Computed values

- Li2CoMn3O8 [R-3m]: r2SCAN+U maximum local magnetic moment 2.66 Bohr magnetons, magnetisation μ_0M 0.50 T, E(lowest non-FM order) − E(FM) -22 meV per magnetic atom
- CuPb2F6 [P21/c, No. 14]: r2SCAN+rVV10 maximum local magnetic moment 0.77 Bohr magnetons, magnetisation μ_0M 0.10 T, E(lowest non-FM order) − E(FM) 0.0 meV per magnetic atom
- K5Co2S6 [C2/m]: PBE maximum local magnetic moment 1.99 Bohr magnetons, magnetisation μ_0M 0.00 T, Fermi-level spin polarization magnitude 0.0 %, E(lowest non-FM order) − E(FM) -91 meV per magnetic atom
- gadolinium monotelluride [Fm-3m, No. 225]: r2SCAN maximum local magnetic moment 7.15 Bohr magnetons, magnetisation μ_0M 0.00 T, Fermi-level spin polarization magnitude 0.0 %, E(lowest non-FM order) − E(FM) -55 meV per magnetic atom
- Fe2CsO3Cl [R3m, No. 160]: PBE maximum local magnetic moment 3.05 Bohr magnetons, magnetisation μ_0M 0.00 T, E(lowest non-FM order) − E(FM) -687 meV per magnetic atom
- Al8Ti5 [C2/m, No. 12]: r2SCAN maximum local magnetic moment 0.21 Bohr magnetons, magnetisation μ_0M 0.04 T, Fermi-level spin polarization magnitude 0.0 %, E(lowest non-FM order) − E(FM) 1.8 meV per magnetic atom
- AlV4 [I4/mmm, No. 139]: r2SCAN maximum local magnetic moment 1.84 Bohr magnetons, magnetisation μ_0M 0.00 T, Fermi-level spin polarization magnitude 0.0 %
- Ni5O12As2 [C2/m, No. 12]: r2SCAN maximum local magnetic moment 1.37 Bohr magnetons, magnetisation μ_0M 0.00 T, Fermi-level spin polarization magnitude 95 %, E(lowest non-FM order) − E(FM) -17 meV per magnetic atom
- Mn2YNa3O6 [P-1, No. 2]: r2SCAN+U+rVV10 maximum local magnetic moment 3.33 Bohr magnetons, magnetisation μ_0M 0.00 T, E(lowest non-FM order) − E(FM) -29 meV per magnetic atom
- NiSnO4H2 [P21/c, No. 14]: r2SCAN+rVV10 maximum local magnetic moment 1.65 Bohr magnetons, magnetisation μ_0M 0.00 T, E(lowest non-FM order) − E(FM) -19.6 meV per magnetic atom
- Ga2Ni3Mn3 [P-6m2, No. 187]: r2SCAN maximum local magnetic moment 3.53 Bohr magnetons, magnetisation μ_0M 0.00 T, Fermi-level spin polarization magnitude 0.0 %, E(lowest non-FM order) − E(FM) -40 meV per magnetic atom
- brucite-type nickel(II) hydroxide: PBE maximum local magnetic moment 1.57 Bohr magnetons, magnetisation μ_0M 0.00 T, E(lowest non-FM order) − E(FM) -14 meV per magnetic atom [experiment: ordered moment 2 μB (beta, brucite type, powder, for Ni, neutron diffraction)]
- Fe2Na3SbO6 [C2/m, No. 12]: PBE maximum local magnetic moment 3.42 Bohr magnetons, magnetisation μ_0M 0.00 T, Fermi-level spin polarization magnitude 0.0 %, E(lowest non-FM order) − E(FM) -1 meV per magnetic atom
- FeZrSbO6 [P312]: r2SCAN+U maximum local magnetic moment 4.02 Bohr magnetons, magnetisation μ_0M 0.00 T, E(lowest non-FM order) − E(FM) -3 meV per magnetic atom
- EuSe2 [I4/mcm]: r2SCAN (remark: the magnetic order is undecided) maximum local magnetic moment 6.81 Bohr magnetons, magnetisation μ_0M 1.04 T, Fermi-level spin polarization magnitude 86 %, E(lowest non-FM order) − E(FM) 1 meV per magnetic atom [experiment: saturation moment per atom 2.333 μB (tetragonal, single crystal, in a saturating field, 2 K, isothermal magnetisation)]
- TiSi2S4Br3 [Imma, No. 74]: r2SCAN+rVV10 maximum local magnetic moment 0.51 Bohr magnetons, magnetisation μ_0M 0.00 T, E(lowest non-FM order) − E(FM) -31 meV per magnetic atom
- Nb4Ti2Sr3O11 [P4/mmm, No. 123]: r2SCAN maximum local magnetic moment 0.25 Bohr magnetons, magnetisation μ_0M 0.06 T, Fermi-level spin polarization magnitude 7 %, E(lowest non-FM order) − E(FM) 26 meV per magnetic atom
- Cr5O8 [P-1, No. 2]: r2SCAN+U maximum local magnetic moment 2.31 Bohr magnetons, magnetisation μ_0M 0.00 T, Fermi-level spin polarization magnitude 0.0 %, E(lowest non-FM order) − E(FM) -11.2 meV per magnetic atom
- Fe2LiNaSe4 [I-4, No. 82]: r2SCAN+rVV10 maximum local magnetic moment 3.48 Bohr magnetons, magnetisation μ_0M 0.00 T, E(lowest non-FM order) − E(FM) -457.5 meV per magnetic atom
- FeSb2O6 [P1, No. 1]: r2SCAN+U maximum local magnetic moment 3.38 Bohr magnetons, magnetisation μ_0M 0.00 T, E(lowest non-FM order) − E(FM) -1 meV per magnetic atom
- Mn3S16 [P1, No. 1]: PBE maximum local magnetic moment 2.67 Bohr magnetons, magnetisation μ_0M 0.00 T, E(lowest non-FM order) − E(FM) -21 meV per magnetic atom
- CrTcF6 [P4/m]: r2SCAN+U maximum local magnetic moment 2.50 Bohr magnetons, magnetisation μ_0M 0.00 T, E(lowest non-FM order) − E(FM) -67 meV per magnetic atom
- Ru3ZrSr4O12 [P21/c, No. 14]: r2SCAN (remark: the magnetic order is undecided) maximum local magnetic moment 1.15 Bohr magnetons, magnetisation μ_0M 0.28 T, Fermi-level spin polarization magnitude 100 %, E(lowest non-FM order) − E(FM) 0.0 meV per magnetic atom
- Mn3SnC [R-3m]: PBE maximum local magnetic moment 1.54 Bohr magnetons, magnetisation μ_0M 0.00 T, Fermi-level spin polarization magnitude 0.0 %, E(lowest non-FM order) − E(FM) -28 meV per magnetic atom [experiment: Mn3SnC (cubic antiperovskite, Pm-3m): ordered moment 2.4 μB (powder, for Mn, neutron diffraction); Mn3SnC (perovskite, Pm-3m): saturation moment per atom 0.42 μB (ferromagnetic, per Mn atom)]
- MnCoO3 [R3c, No. 161]: r2SCAN+U maximum local magnetic moment 2.71 Bohr magnetons, magnetisation μ_0M 0.00 T, E(lowest non-FM order) − E(FM) -34 meV per magnetic atom [experiment: MnCoO3 (ilmenite, R-3): saturation magnetisation 0.161 T (298 K)]
- Cu2EuTlO4 [P2/m, No. 10]: r2SCAN maximum local magnetic moment 6.07 Bohr magnetons, magnetisation μ_0M 0.55 T, Fermi-level spin polarization magnitude 100 %, E(lowest non-FM order) − E(FM) 3 meV per magnetic atom
- Na2GdO2(O2) [Pmmm]: r2SCAN (remark: the magnetic order is undecided) maximum local magnetic moment 6.84 Bohr magnetons, magnetisation μ_0M 0.69 T, Fermi-level spin polarization magnitude 100 %, E(lowest non-FM order) − E(FM) 0.0 meV per magnetic atom
- Cu2BiLiF8 [I422, No. 97]: r2SCAN maximum local magnetic moment 0.76 Bohr magnetons, magnetisation μ_0M 0.00 T, E(lowest non-FM order) − E(FM) -2 meV per magnetic atom
- CuFeC2O6 [P-1, No. 2]: r2SCANh maximum local magnetic moment 3.47 Bohr magnetons, magnetisation μ_0M 0.00 T
- MnPdAs [P4/nmm]: r2SCAN maximum local magnetic moment 4.04 Bohr magnetons, magnetisation μ_0M 0.96 T, Fermi-level spin polarization magnitude 83 %, E(lowest non-FM order) − E(FM) 60.4 meV per magnetic atom
- IrGdSi [Pnma, No. 62]: PBE maximum local magnetic moment 6.97 Bohr magnetons, magnetisation μ_0M 0.00 T, Fermi-level spin polarization magnitude 0.0 %, E(lowest non-FM order) − E(FM) -3 meV per magnetic atom
- vanadium(III) oxyfluoride [Pnma, No. 62]: r2SCAN maximum local magnetic moment 1.52 Bohr magnetons, magnetisation μ_0M 0.66 T, E(lowest non-FM order) − E(FM) 4 meV per magnetic atom